Computed values

NaLaRu2O6 (space group Imm2) was studied in optB88-vdW, where its average DOS within approximately ±0.2 eV of the Fermi level equals 0.633 states/eV per atom, its spin polarization around the Fermi energy equals -16.48 % and its highest spin moment of any atom equals 1.092 μB.
RhCuAl2 (space group P4mm) was studied in DFT-PBE, where its V/N equals 14.0 A^3/atom.
Within DFT-PBE, monoclinic zirconia (space group P21/c) is found to have a cell parameter a of 5.190 angstrom, a cell length b of 5.242 angstrom, a unit-cell parameter c of 5.378 angstrom, a density of 5.675 g/cc, a mean nearest-neighbour distance of 2.094 angstrom and a ∠(a, c) of the conventional cell of 99.68 deg. As measured, it has a = 5.147, b = 5.205, c = 5.319 Å (powder XRD, on the paper's own axes) and a density of 5.68 g/cm³ (α, monoclinic, 293 K).
Ga5PAs4 (space group R3m) was studied in TPSS, where its direction-averaged hole mass mh (harmonic mean) equals 0.120 m0.
CaCuOS (space group Pmmm) was studied in revPBE, where its mean carrier speed at the Fermi energy equals 5.916 10⁵ m/s.
Bi2TiFeO6 (space group Amm2) was studied in DFT-r2SCAN, where its cell parameter a equals 7.244 angstrom, its cell length b equals 6.203 angstrom, its unit-cell parameter c equals 6.378 angstrom, its density equals 7.158 g/cc and its mean nearest-neighbour distance equals 1.927 angstrom.
Within r2SCAN+rVV10, Li5Cl4Br (space group I4/mmm) (at a pressure of 12 GPa) is found to have an average electron effective mass of 0.41 m0.
IrCu (space group R-3m) was studied in PET-OMAD-S (machine-learned potential), where its lowest optical-branch frequency at the BZ center (negative for an imaginary mode) equals 131.8 cm⁻¹.
Within DFT-HSE06, 6H-silicon carbide (space group P63mc) (input structure: variant 2 in space group P63mc) is found to have a calculated energy band gap of 3.02 eV. As measured, it has a band gap of 3.0 eV (6H, 300 K).
YCuOS (space group Pmm2) ((001)-plane biaxial strain: +2.4%) was studied in DFT-PBEsol, where its calculated energy band gap equals 0.00 eV.
Within B3LYP, Ge2Sc2Te5 (space group P-3m1) (-0.75% [0001] uniaxial strain) is found to have a calculated Eg^dir of 1.504 eV.
Within r2SCAN+rVV10, a sheet of PbTiCl3I3 is found to have an electron affinity (EA) of 5.10 eV.
Pt3GeO4 (space group Cm) was studied in DFT-PBEsol, where its calculated energy band gap equals 0.15 eV.
ilmenite-type ZnGeO3 (space group R-3) was studied in HSE06@PBE, where its calculated Eg^dir equals 4.474 eV.
Within PET-OMAD-S (machine-learned potential), GaAlN2 (space group Cm) is found to have an E_f of -1.05 eV/atom.
Within DFT-PBE, CrMoO6 (space group P4mm) (remark: doubtful) is found to have a unit-cell parameter c of 4.581 angstrom.
Within DFT-PBEsol, CsAgF3 (space group I4/mcm) is found to have a V/N of 17.2 A^3/atom. When it is measured, the volume is 17.94 Å³/atom (diffraction).
rock-salt yttrium arsenide (same cell size and shape as YP) was studied in DFT-PBE, where its average DOS within approximately ±0.2 eV of the Fermi level equals 0.116 states/eV per atom, its Drude ħω_p (rms average over x, y and z) equals 2.680 eV and its directionally averaged resistivity–mean free path product equals 51.70 10⁻¹⁶ Ω m².
HfSiC2 (space group R3m) was studied in DFT-r2SCAN (remark: doubtful: the cell is unstable against strain in DFT), where its G_VRH equals 37.86 GPa, its aggregate Young's modulus Y (VRH) equals 105.8 GPa, its C11 equals 302.1 GPa, its C12 equals 91.72 GPa, its C13 equals 97.30 GPa and its C33 equals 384.9 GPa.
magnesium sulfide (space group P63mc) ((0001)-plane biaxial strain: -2.4%) was studied in PBE+D3, where its calculated Eg^dir equals 3.495 eV.
AlGa2SbAs2 (space group P3m1) (+3% biaxial strain in the (10-10) plane) was studied in DFT-PBEsol, where its unit-cell parameter c equals 10.41 angstrom, its density equals 4.709 g/cc, its mean nearest-neighbour distance equals 2.515 angstrom, its shortest As nearest-neighbour distance equals 2.492 angstrom, its maximum first-shell As–neighbour separation r_max equals 2.538 angstrom and its (10-10) out-of-plane strain equals -1.824 %.
Within MACE-MPA-0+D3(BJ) (machine-learned potential), InAl5N6 (space group R32) is found to have an E_f of -1.12 eV/atom.
Sr3Zr3Sn2C2 (space group P-4m2) was studied in RPBE, where its V/N equals 24.3 A^3/atom.
Within DFT-PBE, YbZnS2 (space group R-3m) (at a pressure of 6 GPa) is found to have a V/N of 18.1 A^3/atom.
Within rev-vdW-DF2, PbSnO2 (space group P4mm) is found to have a G_VRH of 19.93 GPa, an aggregate Young's modulus Y (VRH) of 50.58 GPa, a C11 of 82.73 GPa, a C12 of 75.39 GPa and a C13 of 17.07 GPa.
Within WC, Ga7AlN3As5 (space group Cm) is found to have an average DOS within approximately ±0.4 eV of the Fermi level of 0.114 states/eV per atom.
A sheet of MoSeTe was studied in HSE06@PBE (remark: doubtful), where its ionization potential equals 5.62 eV.
A 2D sheet of HSnPSe3 was studied in HSEsol, where its calculated Eg^dir equals 2.232 eV.
TiReSe4 (space group P-6m2) was studied in rev-vdW-DF2, where its average DOS within approximately ±0.2 eV of the Fermi level equals 0.738 states/eV per atom, its spin polarization around the Fermi energy equals 4.65 % and its highest spin moment of any atom equals 0.108 μB.
Within HSE06@PBE, Ge3Si5 (space group Cm) is found to have a calculated energy band gap of 0.77 eV.
Within DFT-PBEsol, SnPbSeTe (space group P21/m) ((100)-plane biaxial strain: -1.2%) is found to have a cell parameter a of 8.818 angstrom, a cell length b of 4.320 angstrom, a unit-cell parameter c of 12.27 angstrom, a density of 7.565 g/cc, a mean nearest-neighbour distance of 3.017 angstrom and a shortest Te nearest-neighbour distance of 3.112 angstrom.
Within rev-vdW-DF2, Re4STe7 (space group P3m1) is found to have an E_f of 0.17 eV/atom.